DFT results

We ran DFT-HSE06 on CsAsF4 (P21) and found that its computed least direct gap is 6.23 eV. When Na2Rb6S9Sb2 (P-3m1) is calculated with DFT-HSE06, the computed least direct gap is 2.03 eV. We ran DFT-HSE06 on CaO2Rb2 (Ibam) and found that its computed least direct gap is 3.71 eV. When BiO8SmV2 (Pmma) (spin-paired calculation) is calculated with DFT-r2SCAN (remark: 4f levels left out), the computed least direct gap is 3.20 eV. When Ga6Ge2S3Si (Pna2_1) is calculated with DFT-HSE06, the computed least direct gap is 1.81 eV. When K2Ge3O7 (P-421m) is calculated with DFT-HSE06, the computed least direct gap is 4.70 eV. When Ba2LaO6Ta (C2/m) is calculated with DFT-HSE06, the computed least direct gap is 5.23 eV, the density is 7.12 g/cm³ and the energy above competing phases is -14 meV/atom. We ran HSE06+D3 on In2S4Zn (R3m) and found that its computed least direct gap is 1.24 eV, its density is 4.55 g/cm³ and its energy above competing phases is 86 meV/atom. When In2S4Zn ((III)a layered polytype, R3m) is measured, the density is 4.38 g/cm³. When In2S4Zn (hexagonal, P63mc) is measured, the band gap is 2.4 eV (powder, UV-vis diffuse reflectance). When MgCdS2 (P-4m2) is calculated with HSE06+D3, the computed least direct gap is 3.29 eV, the density is 3.61 g/cm³ and the energy above competing phases is 60 meV/atom. When SrCaO2 (R-3m) is calculated with DFT-HSE06, the computed least direct gap is 5.20 eV, the density is 4.30 g/cm³ and the energy above competing phases is 27 meV/atom. We ran PBE0 on FH (Cmc2_1) and found that its computed least direct gap is 11.12 eV and its density is 1.48 g/cm³. When FH (solid, Cmc21) is measured, the density is 1.663 g/cm³ (solid state). When ordered K0.5Na0.5CaCl3 (R3) is calculated with DFT-r2SCAN, the computed least direct gap is 6.20 eV.